GGA-PBE predicts that ZnIn in P-6m2 has a DOS within ~0.2 eV of EF of 0.399 states/eV per atom and a Fermi velocity averaged over the Fermi surface of 12.69 10⁵ m/s.
r²SCAN predicts that V3C2F in P-4m2 (+2.4% biaxial strain in the (001) plane) has a DOS within ~0.2 eV of EF of 0.605 states/eV per atom, a spin polarisation near the Fermi level of 17.21 % and a largest single-site spin moment (m_max) of 1.329 Bohr magnetons.
optB88-vdW gives Ta2RuN3 in P-6 (on the lattice of Ta2NbN3) a DOS within ~0.2 eV of EF of 0.714 states/eV per atom.
SCAN gives CaCuOSe in Pmmm (on the lattice of CaCuOS) a DOS within ~0.2 eV of EF of 0.203 states/eV per atom and a Fermi velocity averaged over the Fermi surface of 7.035 10⁵ m/s.
PBE+D3(BJ) predicts that TaWSe4 in P-6m2 has a DOS within ~0.2 eV of EF of 0.415 states/eV per atom.
GGA-PBEsol predicts that MoNiCuAl in Pmmm (+0.5% biaxial strain in the (001) plane) has a DOS within ~0.2 eV of EF of 1.045 states/eV per atom, a Fermi velocity averaged over the Fermi surface of 2.527 10⁵ m/s, a ΔE vs. the undeformed cell of 0.496 meV atom⁻¹ and an average in-plane stress (tensile positive) of 1.104 GPa.
GGA-PBEsol gives MoNiGeSi in P21/m a DOS within ~0.2 eV of EF of 0.447 states/eV per atom.
r²SCAN gives Fe5Co4Pd in P4/mmm a DOS within ~0.2 eV of EF of 0.315 states/eV per atom, a spin polarisation near the Fermi level of -22.35 % and a largest single-site spin moment (m_max) of 3.281 Bohr magnetons.
revTPSS predicts that WGeSi in I4mm has a DOS within ~0.2 eV of EF of 0.154 states/eV per atom and a Fermi velocity averaged over the Fermi surface of 4.935 10⁵ m/s.
LDA predicts that WZrS2Te2 in P-6m2 has a DOS within ~0.2 eV of EF of 0.546 states/eV per atom.
GGA-PBEsol gives HfTiSi2 in Pmc21 (+2.4% uniaxial strain along [100], other dimensions held) a DOS within ~0.2 eV of EF of 0.269 states/eV per atom, a ΔE vs. the undeformed cell of 6.767 meV atom⁻¹ and an axial stress under uniaxial loading (tensile positive) of 6.070 GPa.
GGA-PBE predicts that AuIn in P-3m1 has a DOS within ~0.2 eV of EF of 0.381 states/eV per atom.
LDA predicts that a sheet of TiTe2 has a DOS within ~0.2 eV of EF of 0.482 states/eV per atom and an average two-dimensional elastic modulus E2D of 44.87 N/m.
GGA-PBE predicts that TaTiSi2 in Cmmm (-2% biaxial strain in the (001) plane) has a DOS within ~0.2 eV of EF of 0.542 states/eV per atom, a ΔE vs. the undeformed cell of 7.968 meV atom⁻¹ and an average in-plane stress (tensile positive) of -3.923 GPa.
GGA-PBEsol gives Ag2I3 in R-3c a DOS within ~0.2 eV of EF of 1.008 states/eV per atom, a single-crystal elastic constant C11 of 40.15 GPa, a single-crystal elastic constant C12 of 39.94 GPa, a single-crystal elastic constant C13 of 33.78 GPa, a single-crystal elastic constant C33 of 41.46 GPa and a single-crystal elastic constant C44 of -1.48 GPa.
AM05 gives Ga3AlNAs3 in Cm (remark: doubtful) a DOS within ~0.2 eV of EF of 0.045 states/eV per atom.
GGA-PBEsol gives Sc3Ta3Bi2 in Amm2 (at 2 GPa) a DOS within ~0.2 eV of EF of 0.983 states/eV per atom.
revPBE gives Ta2NbWC4 in R3m (+3% shear strain between [1-100] and [11-20]) a DOS within ~0.2 eV of EF of 0.344 states/eV per atom.
r²SCAN gives TaTiCo6 in P-6m2 a DOS within ~0.2 eV of EF of 0.841 states/eV per atom.
rev-vdW-DF2 predicts that MoReS4 in P-6m2 has a DOS within ~0.2 eV of EF of 0.550 states/eV per atom.
LDA predicts that ZrTiN2 in R-3m has a DOS within ~0.2 eV of EF of 0.389 states/eV per atom and a Fermi velocity averaged over the Fermi surface of 6.747 10⁵ m/s.
GGA-PBE predicts that CoSbO4 in I-4m2 (+1.6% biaxial strain in the (100) plane, other dimensions held) has a DOS within ~0.2 eV of EF of 0.387 states/eV per atom, a spin polarisation near the Fermi level of -52.61 %, a ΔE vs. the undeformed cell of 6.208 meV atom⁻¹ and an average in-plane stress (tensile positive) of 5.287 GPa.
LDA predicts that MnCoB2 in Pmn21 has a DOS within ~0.2 eV of EF of 0.567 states/eV per atom, a spin polarisation near the Fermi level of -39.87 % and a largest single-site spin moment (m_max) of 1.498 Bohr magnetons.
optB86b-vdW gives HfZrN in Cmmm (+2% uniaxial strain along [010]) a DOS within ~0.2 eV of EF of 0.478 states/eV per atom.
GGA-PBE gives CdGa2As2 in Cmmm (remark: doubtful) a DOS within ~0.2 eV of EF of 0.377 states/eV per atom.
SCAN predicts that Ti2CCd MAX phase has a DOS within ~0.2 eV of EF of 0.510 states/eV per atom.
GGA-PBE predicts that B2 CoAl in Pm-3m has a DOS within ~0.2 eV of EF of 0.397 states/eV per atom.
LDA predicts that AlInMnNi in P4/mmm (+2% biaxial strain in the (001) plane) has a DOS within ~0.2 eV of EF of 0.552 states/eV per atom, a spin polarisation near the Fermi level of -9.12 %, a largest single-site spin moment (m_max) of 2.294 Bohr magnetons, a ΔE vs. the undeformed cell of 5.484 meV atom⁻¹ and an average in-plane stress (tensile positive) of 3.063 GPa.
GGA-PBE gives CoPdNi2Ge4 in Pm a DOS within ~0.2 eV of EF of 0.335 states/eV per atom.
GGA-PBE gives CoCuSn in P63/mmc a DOS within ~0.2 eV of EF of 0.738 states/eV per atom.
GGA-PBEsol predicts that Heusler Ni2MnIn (-0.8% biaxial strain in the (001) plane) has a DOS within ~0.2 eV of EF of 0.698 states/eV per atom, a Fermi velocity averaged over the Fermi surface of 4.510 10⁵ m/s, a spin polarisation near the Fermi level of -34.34 % and a largest single-site spin moment (m_max) of 3.529 Bohr magnetons. Experimentally, unstrained Ni2MnIn (Fm-3m) has an ordered moment of 3.7 μB (for Mn, 15 K, XMCD).
MS2 predicts that HfMoN2 in P4/mmm has a DOS within ~0.2 eV of EF of 0.625 states/eV per atom and a Fermi velocity averaged over the Fermi surface of 4.808 10⁵ m/s.